First-principles data

InGa2AlO6 (R3), +3% uniaxial strain along [1-100], other dimensions held / PBEsol / mean distance to the nearest neighbour 1.950 Å / shortest distance from In to its first shell of neighbours 2.095 Å / longest distance from In to its first shell of neighbours 2.305 Å
KYAu2Al2 (Cm) / PET-OMat-S (machine-learned potential) / volume 23.0 Å³/atom
IrRh2Al3 (C2/m), biaxially strained by -1.2% in the (001) plane / PBEsol / longest distance from Rh to its first shell of neighbours 2.590 Å / strain normal to the (001) plane 0.892 %
h-BN, biaxially strained by +1.5% in the (0001) plane / GW (G0W0 from PBE) / calculated smallest direct gap 4.960 eV [observed: BN (hexagonal (layered), P63/mmc): smallest direct gap 6.42 eV (film, 300 K, photocurrent excitation spectroscopy)]
V3Pb (P63/mmc) / LDA (remark: doubtful: it includes the strain energy of another functional's geometry) / formation energy 0.19 eV/atom
PtFeCo3Ni3 (P4mm), -0.5% biaxial strain in the (001) plane / PBE / lattice constant a 3.576 Å / lattice constant c 7.263 Å / density 10.79 g/cm³ / mean distance to the nearest neighbour 2.508 Å / shortest distance from Ni to its first shell of neighbours 2.497 Å / longest distance from Ni to its first shell of neighbours 2.617 Å
GaAl2 (I4/mmm) / LAK / calculated band gap 0.00 eV
Li3YBr6 (Fm-3m) / MACE-MPA-0 (machine-learned potential) / formation energy -1.55 eV/atom
MnCoSn2 (P2/m) / MACE-MPA-0 (machine-learned potential) / bulk modulus 89 GPa
SC16 GaAs (Pa-3), biaxially strained by +1.5% in the (111) plane / LDA / energy relative to the unstrained cell 4.185 meV/atom / mean in-plane stress, positive in tension 2.183 GPa
Sc5In2N7 (C2/m), under biaxial strain of -2.25% in the (001) plane, other dimensions fixed / PBEsol (remark: doubtful) / hole mass (harmonic mean over directions) 0.595 m_e
TaTi3Si3Ge (Pm) / WC / density of states within about 0.2 eV of the Fermi level 0.480 states/eV per atom